{"formula": "Cu6SnMoS8", "sg": "F-43m", "case": "+3.6% shear strain between [110] and [001]", "xc": "HSE06", "calculated electronic band gap [eV]": 1.7}
{"formula": "YLuAl2O6", "sg": "P-3m1", "case": "+2% uniaxial strain along [1-100]", "xc": "DD-r²SCANH", "calculated electronic band gap [eV]": 6.5}
{"formula": "Pd2Ge3", "sg": "P6_3/mmc", "xc": "PET-OMAD-S (machine-learned potential)", "bulk modulus K [GPa]": 117}
{"formula": "TiNbCo5Ni", "sg": "Pmm2", "case": "on the lattice of TiNbCo5Al", "xc": "GGA-PBEsol", "calculated electronic band gap [eV]": 0.0}
{"formula": "Sr4CuO5", "sg": "I4/m", "xc": "r²SCAN", "net spin moment [Bohr magnetons per atom]": 0.1}
{"formula": "PrAgAl3", "sg": "I4mm", "case": "under biaxial strain of +0.75% in the (100) plane", "xc": "HSE06", "calculated electronic band gap [eV]": 0.0}
{"formula": "Hf2Ti4NiSb", "sg": "Pm", "xc": "r²SCAN", "a-axis lattice constant [Å]": 5.187, "unit-cell edge length b [Å]": 5.163, "c [Å]": 5.251, "density ρ [g/cm3]": 8.607, "average nearest-neighbour interatomic distance [Å]": 2.583, "conventional unit cell angle β [degrees]": 90.29}
{"formula": "Pd2Ge", "sg": "P6_3/mmc", "case": "keeping the Pd2Sn lattice", "xc": "AM05", "calculated electronic band gap [eV]": 0.0}
{"formula": "CdZn2Se3", "sg": "P3m1", "xc": "GGA-PBEsol", "density ρ [g/cm3]": 5.466, "average nearest-neighbour interatomic distance [Å]": 2.471, "a-axis lattice constant [Å]": 4.084, "c [Å]": 10.10, "average distance from the Se site to its 4 nearest neighbors [Å]": 2.512}
{"formula": "Al3Ag2Cu2", "sg": "I4mm", "case": "keeping the Co3Ag2Cu2 lattice", "xc": "r²SCAN", "average nearest-neighbour interatomic distance [Å]": 2.550, "average Al-site bond length (first coordination sphere) [Å]": 2.626}
{"formula": "In2CF2", "sg": "R-3m", "xc": "SevenNet-l3i5+D3(BJ) (machine-learned potential)", "single-crystal elastic constant C44 [GPa]": 18.37, "isotropic Poisson ratio (VRH)": 0.294}
{"formula": "Hf2MnOs3", "sg": "R-3m", "xc": "PET-OMat-S (machine-learned potential)", "minimum optical phonon frequency ω_min at the Γ point (imaginary modes negative) [cm^-1]": 63.20}
{"formula": "BaZrO3", "sg": "P21/m", "xc": "r²SCAN", "electron band mass [m_e]": 0.57}
{"formula": "C4Cl4S3", "sg": "P-1", "xc": "PET-OMAD-S+D3(BJ) (machine-learned potential)", "average volume per atom [Å^3/atom]": 19, "observed": "volume = 21.18 Å³/atom (180 K, diffraction)"}
{"formula": "MoCoGaC", "sg": "P-6m2", "xc": "HSE06", "minimum optical phonon frequency ω_min at the Γ point (imaginary modes negative) [cm^-1]": 86.23}
{"formula": "La2LuSn2", "sg": "Immm", "case": "keeping the La2ScSn2 lattice", "xc": "r²SCAN+D3(BJ)-ATM", "calculated electronic band gap [eV]": 0.0}
{"formula": "CrNi5Cu2", "sg": "I4/mmm", "xc": "LDA", "remark": "doubtful: it includes the strain energy of another functional's geometry", "E_f [eV/atom]": 0.0}
{"formula": "SrZn2O3", "sg": "Immm", "xc": "MGGAC", "hole eff. mass (directional harmonic avg.) [m_e]": 1.066}
{"formula": "Hf6PtSn", "sg": "P-3", "case": "under biaxial strain of +4.5% in the (0001) plane", "xc": "PET-OMat-S (machine-learned potential)", "average volume per atom [Å^3/atom]": 22}
{"formula": "K2NiF4-type Ba2ZrO4", "xc": "vdW-DF2", "calculated electronic band gap [eV]": 3.2}
{"formula": "CuInSi2O6", "sg": "R3", "case": "under biaxial strain of +1% in the (0001) plane", "xc": "HSE06", "a-axis lattice constant [Å]": 4.844, "c [Å]": 14.54, "density ρ [g/cm3]": 5.572, "average nearest-neighbour interatomic distance [Å]": 1.837, "smallest first-neighbour distance of silicon [Å]": 1.777, "first-shell Si bond distance (max.) [Å]": 1.829}
{"formula": "ordered LaAs0.125P0.375Sb0.5", "sg": "I4/mmm", "xc": "TPSS", "remark": "doubtful: it includes the strain energy of another functional's geometry", "E_f [eV/atom]": -1.4}
{"formula": "3R-molybdenum disulfide", "sg": "R3m", "case": "strained +3% in shear between [1-100] and [0001]", "xc": "HSE06+D3", "calculated electronic band gap [eV]": 1.6}
{"formula": "ordered BiSbS0.5Te2.5", "sg": "P2/m", "case": "under biaxial strain of +1.5% in the (001) plane", "xc": "B1WC", "calculated electronic band gap [eV]": 0.5}
{"formula": "WFe2Ni", "sg": "P4/mmm", "xc": "LDA", "density of states N(E) averaged over approximately E_F ± 0.2 eV [states/eV per atom]": 1.008, "average band velocity magnitude at E_F [10⁵ m/s]": 2.466, "max. atomic spin moment m_s [Bohr magnetons]": 0.000}
{"formula": "NaCdF3", "sg": "R3c", "case": "keeping the NaHgF3 lattice", "xc": "HSE06", "calculated electronic band gap [eV]": 5.4}
{"formula": "Ba3NiO4", "sg": "R-3c", "xc": "HSE06", "max. atomic spin moment m_s [Bohr magnetons]": 1.484}
{"formula": "KLiNb2Se6", "sg": "R3", "xc": "HSE06", "calculated minimum direct band gap [eV]": 1.460}
{"formula": "CaZnAsI", "sg": "R-3m", "xc": "r²SCAN+D3(BJ)", "a-axis lattice constant [Å]": 4.205, "c [Å]": 42.49, "density ρ [g/cm3]": 4.705, "average nearest-neighbour interatomic distance [Å]": 2.793, "smallest first-neighbour distance of zinc [Å]": 2.541, "first-shell Zn bond distance (max.) [Å]": 2.569}
{"formula": "Cu2Se3", "sg": "Immm", "xc": "r²SCAN", "E_f [eV/atom]": 0.0}
{"formula": "LaZrNO2", "sg": "Pmma", "xc": "GGA-PBEsol", "electron band mass [m_e]": 0.49}
{"formula": "Pb3Fe2O4Cl2", "sg": "I4/mmm", "xc": "r²SCAN", "E_f [eV/atom]": -1.2}